First-principles data

compound	space group	system	theory	average volume per atom [Å³ per atom]	observed
Ti2GaGe	P63/mmc	-	GGA-PBEsol	17.2	-
AgCuZrS3	Cmcm	-	GGA-PBEsol	17.6	-
LaZrCo2SiGe	P2/c	2 + 2 superlattice	MACE-MPA-0 (machine-learned potential)	18.3	-
BaPbTi2O6	P4mm	1/1 superlattice	r²SCAN	12.7	-
CaZnP	C2/m	-	r²SCAN	21.1	-
MgAgHf2Zr2Pd2	P4mm	1/1 superlattice	r²SCAN	19.4	-
Zn2Hg4TeSSe4	Cm	2/2 superlattice	MACE-MPA-0 (machine-learned potential)	28.6	-
Ti2CuAl2	I4mm	-	MACE-MPA-0 (machine-learned potential)	15.1	-
Cr6SnGe	P-3m1	2/2 superlattice	GGA-PBEsol	12.8	-
ZrTiSi	P4/nmm	1/1 superlattice	HSE06	17.7	-
Ca2Pb4Te3Se3	Pmmn	2/2 superlattice	r²SCAN	31.6	-
Cd3MgSe2S2	R3m	4/4 superlattice	r²SCAN	26.4	-
Cr3Sn	Pm-3n	-	SevenNet-0 (machine-learned potential)	13.3	-
Mg2Ag2AsP	P4mm	3 + 3 superlattice	r²SCAN+D3(BJ)	17.9	-
AgAu	Pm-3m	1/1 superlattice	MACE-MPA-0 (machine-learned potential)	18.2	-
SrCaAg2AsP	P3m1	1/1 superlattice	r²SCAN	22.8	-
Pd2AlCu	P4/mmm	1/1 superlattice	GGA-PBEsol	13.4	-
bismuth indate (BiInO3)	P63/mmc	-	r²SCAN	15.3	BiInO3 (Pna21): volume = 13.99 Å³/atom (diffraction)
Sn2Cd2SeSTe2	Pm	-	rev-vdW-DF2	27.7	-
Hf2O	P-3m1	-	r²SCAN	15.2	-
Ba3GeO	Pm-3m	-	SevenNet-l3i5 (machine-learned potential)	32.7	-
BaSrCu6Si2	P-4m2	1/1 superlattice	r²SCAN	18.3	-
HfNi4Ag	F-43m	-	r²SCAN	12.8	-
IrSn4	Ccce	-	PET-OMat-S (machine-learned potential)	23.7	IrSn4 (I41/acd): volume = 22.66 Å³/atom (diffraction)